DFT results

Formula & Space group & Case & Method & Remark & Result & lab value \\
\hline
PbMg$_{4}$P$_{2}$As$_{2}$ & P4/mmm & silicon atom occupying an arsenic lattice site (4-fold site), 1 in 8 & AM05 & doubtful: it includes the strain energy of another functional's geometry & substitution energy 0.88 eV & - \\
Rb2HgGeSe4 & - & (001) film, about 14 Å thick (on the ordered crystal's own axes) & DFT (PBEsol) & - & work function 5.27 eV & - \\
IrUSi$_{3}$ & I4mm & - & hybrid DFT (HSE06) & - & density of states within about 0.4 eV of the Fermi level 0.336 states/eV per atom; spin polarisation near the Fermi level 20.44 %; largest spin moment on one atom 2.151 μB & - \\
MgPt9Al2 & P4/mmm & - & DFT (PBEsol) & - & density of states within about 0.4 eV of the Fermi level 0.635 states/eV per atom & - \\
Fe$_{5}$CrV & I4mm & - & DFT (r2SCAN) & doubtful & density of states within about 0.4 eV of the Fermi level 0.553 states/eV per atom; spin polarisation near the Fermi level -18.03 %; largest spin moment on one atom 2.799 μB & - \\
triclinic CuWO4 & P-1 & - & Hartree-Fock & not the ground state; doubtful & computed widest gap near the Fermi level 13.45 eV & band gap 2.3 eV (triclinic, wolframite-related, 300 K, optical absorption) \\
Ti5Sn3 & P63/mcm & Y substituting for Ti (15-fold site), 1 in 20 & SG4 & doubtful: it includes the strain energy of another functional's geometry & substitution energy -0.40 eV & - \\
Ca2SnGeSe4 & P2/m & neutral Ge vacancy, 32-atom cell, from the pure elements & hybrid DFT (HSE06) & doubtful: it includes the strain energy of another functional's geometry & formation energy 1.23 eV & - \\